Calculated properties

formula  symmetry  system  observed  theory  remark  theoretical band gap [eV]
K2O (potassium monoxide)  Fm-3m  -  -  LDA  -  2.0
rock-salt NaCl  Fm-3m  -  band gap 8.9 eV  GW (G0W0@PBE)  -  8.2
HfZrO4 (hafnium zirconate)  Cmmm  -  -  HSE06@PBE  -  5.6
Mg2RbCsI6  P-6m2  -  -  LDA  -  2.6
PtSSe  P3m1  -  -  PBE+D3(BJ)  doubtful: the gap is so narrow that the bands may be crossed or inverted  0.0
AgCoTe4  P21/c  -  -  PBEsol  -  0.0
CuLiH2  R-3m  input structure in space group C2/m  -  PBE  -  0.6
NbTaLi2O6  R-3  -  -  HSE06@PBE  -  4.7
MgSnN2  P3m1  -  MgSnN2 (alloy, Fm-3m): band gap 2.3 eV  revPBE  -  0.0
AlNbO4 (aluminum orthoniobate)  P-4m2  under an applied pressure of 8 GPa  -  HSE06@PBE  -  4.3
Ba2CaTi3O9  Cmm2  -  -  PBEsol  -  1.9
NiPtMo6  P4/mmm  -  -  LDA  -  0.0
WZ gallium monoarsenide  -  -  GaAs (zincblende, F-43m): band gap 1.4 eV  revPBE  doubtful: the gap is so narrow that the bands may be crossed or inverted  0.0
CdN4  C2/m  -  -  PBEsol  -  0.0
PbO (plumbous oxide)  Pmn21  (010) in-plane biaxial strain of +1.6%, no out-of-plane cell relaxation  unstrained PbO (tetragonal, P4/nmm): band gap 1.9 eV (indirect)  GLLB-SC  -  3.4
Al2PAs  Pmn21  +0.8% (001) biaxial strain  -  GW (G0W0@PBE)  -  2.4
theta-Ni2Si  P63/mmc  -  Ni2Si (Pnma): band gap 0 eV (metallic, no gap)  revTPSS  -  0.0
Ni2In-type NiMnGe  -  -3% (0001) biaxial strain  -  r2SCAN  -  0.0
SnSi3O8  Immm  -  -  PBEsol  -  3.5
MoLaCsO5  P4/nmm  under an applied pressure of 9 GPa  -  PBE  -  3.1
beta-trigermanium tetranitride  -  (0001) in-plane biaxial strain of -4.5%, no out-of-plane cell relaxation  -  PBE  -  2.9
Li6NBr3  I4/m  [100] axis strained uniaxially by -1.5%  -  HSE06@PBE  -  3.4
Hf (hafnium metal)  Im-3m  -  Hf (hcp, P63/mmc): band gap 0 eV (a metal, no gap)  LDA  -  0.0
double perovskite Cs2NaScCl6  Fm-3m  -  -  PBE  -  3.9
Cu3KO2  R-3m  -  -  HSE06  -  3.0
CrVS4  P-6m2  +0.75% biaxial strain in the (0001) plane  -  PBE+D3(BJ)  -  0.0
Ga3As2Sb  I-4m2  -  -  HSE03  -  0.7
AlSc5N6  P31m  -  -  r2SCAN  -  1.1
VOCl (vanadium oxymonochloride)  Pmmn  -  band gap 2.1 eV  HSE06+D3(BJ)  -  2.4
BaCsI3  Pnma  [001] axis strained uniaxially by -0.75%  -  MS2  -  4.2
Cd2Zn2S3Se  P3m1  -  -  HSE06  -  2.3
HfPtS4  P2/m  +2.4% biaxial strain in the (100) plane, other dimensions held  -  LDA  -  0.6